Simulation summary

crystal  space group  system  theory  remark  result  lab value
B2 VRu  Pm-3m  -  DFT (LDA)  -  DOS within ~0.4 eV of EF 1.604 states/eV per atom  -
AlAs  -  +4.5% shear strain between [001] and [110]  RS-DDH  -  calculated band gap Eg 1.9 eV  unstrained AlAs (cubic, F-43m): band gap = 2.16 eV (indirect)
orthorhombic Ta5V  No. 65  -  SevenNet-l3i5 (machine-learned potential)  -  E_form 0.0 eV atom⁻¹  -
tetragonal AlCu2GaTe4  No. 82  -  PBEsol+U  doubtful  mean electronic dielectric constant ε∞ 10.37; direction-averaged n(0) 3.219  -
2H-CuGaO2  No. 194  -  PET-OMAD-S (machine-learned potential)  -  volume per atom 11 Å³ per atom  CuGaO2 (R-3m): volume = 11.32 Å³/atom (diffraction)
triclinic Br3Cl3Cs2Zr  No. 1  -  PET-OMAD-S (machine-learned potential)  -  E_form -1.9 eV atom⁻¹  -
orthorhombic MgO3Sn  No. 62  -  hybrid DFT (HSE06)  -  calculated band gap Eg 4.1 eV  MgO3Sn (phase not stated): optical gap = 3.38 eV (film, direct allowed, spray-deposited from 1:1 Mg:Sn solution, annealed at 500 C, Tauc plot)
tetragonal FeMgPt2  No. 123  +1% biaxial strain in the (001) plane  rVV10  without LO-TO splitting  highest Γ-point phonon frequency 289 cm^-1  -
rhombohedral Ba2BiO6Sc  No. 148  -  DFT (PBEsol)  without LO-TO splitting  highest Γ-point phonon frequency 698 cm^-1  -
triclinic MgPSb3Si2Zn  No. 1  -  DFT (r2SCAN)  -  E_form -0.1 eV atom⁻¹  -
cubic Be4OTe3  No. 215  -  PET-OMat-S (machine-learned potential)  -  Voigt–Reuss–Hill shear modulus 52.19 GPa; aggregate Young's modulus Y (VRH) 125.8 GPa; highest Γ-point phonon frequency of the simulation cell 533.6 cm^-1; mixing energy relative to BeTe and BeO in the F-43m structure 383.4 meV/atom; polycrystalline Poisson's ratio ν (Hill average) 0.205; aggregate compressional wave velocity VP 5.262 km/s  -
trigonal As3B3GaSb  No. 156  -  DFT (PBEsol)  -  elastic stiffness c44 64.91 GPa; polycrystalline Poisson's ratio ν (Hill average) 0.214; Vickers hardness predicted by an empirical model 11.10 GPa; aggregate compressional wave velocity VP 6.020 km/s; transverse sound velocity vt of the polycrystalline aggregate 3.631 km/s; ΘD (elastic) 467.6 K  -